Computed values

GaB2P3 (P3m1, No. 156) by HISS => calculated smallest direct gap 2.526 eV, hole mass (harmonic mean over directions) 0.279 m_e, shear modulus (Hill average) 116.3 GPa, Young's modulus (Hill average) 273.0 GPa, elastic constant C11 291.5 GPa, elastic constant C12 52.82 GPa
cesium lithium lutetium chloride Cs2LiLuCl6 (Fm-3m, No. 225) by hybrid DFT (HSE06) => calculated smallest direct gap 6.787 eV
Rb4HClBr2 (P2/m, No. 10), fixed K4HClBr2 cell by SOGGA => calculated smallest direct gap 3.961 eV
silicon phosphide (R-3m, No. 166), at 4.5 GPa by LAK => calculated smallest direct gap 2.259 eV [measured: SiP (Cmc21) at ambient pressure: band gap 1.71 eV]
strontium calcium phosphide SrCa2P2 (P-3m1, No. 164) by DD-RSH-CAM => calculated smallest direct gap 2.959 eV
layered LCO (R-3m, No. 166), +3.6% axial strain in the [1-100] direction by SCAN0 => calculated smallest direct gap 5.853 eV
Mg2SiGeP4 (I-4, No. 82) by hybrid DFT (HSE06) => calculated smallest direct gap 2.115 eV, hole mass (harmonic mean over directions) 0.347 m_e
Si (P21/m) by hybrid DFT (HSE06) => calculated smallest direct gap 0.809 eV [measured: Si (Fd-3m): smallest direct gap 3.37 eV (0 K, at Gamma point)]
Cd4MgTe5 (I-4m2) by DFT (r2SCAN) => calculated smallest direct gap 1.466 eV
lanthanum copper indium oxide LaCu2InO4 (P-3m1, No. 164), (0001) biaxial strain, ε_∥ = +3%, ε_⊥ = 0 by AM05 (remark: doubtful: the gap is so narrow that the bands may be crossed or inverted) => calculated smallest direct gap 0.218 eV
InAl2P3 (Pmn21) by MGGAC => calculated smallest direct gap 1.912 eV
phenacite-type germanium(IV) nitride, under +2.4% shear between [1-100] and [11-20] by CAM-B3LYP => calculated smallest direct gap 6.955 eV
ZnCd4S2Se3 (R3m, No. 160), (0001)-plane biaxial strain: +1% by DFT-LDA => calculated smallest direct gap 0.505 eV
SiSn (Pmma, No. 51), at 4 GPa by hybrid DFT (HSE06) => calculated smallest direct gap 0.274 eV
MoSnS4 (I-4) by hybrid DFT (HSE06) => calculated smallest direct gap 0.356 eV
Na2AgSb (Cmcm) by GW (G0W0@r2SCAN) => calculated smallest direct gap 1.135 eV